formula, symmetry, case, theory, theoretical band gap [eV], expt.
α-Si3N4, P31c, "+2.4% biaxial strain in the (0001) plane, other dimensions held", PBE0@PBE, 6.5, "unstrained Si3N4 (P31c): optical gap 5.6 eV (powder, diffuse reflectance edge)"
lead selenide, No. 63, -, HSE06 hybrid DFT, 1.3, "PbSe (halite, Fm-3m): band gap 0.27 eV"
Ba2PbSnO6, No. 225, on the lattice of Ba2TiSnO6, r2SCAN meta-GGA, 1.2, -
Ge3N4, P31c, -, GGA-PBE, 2.0, -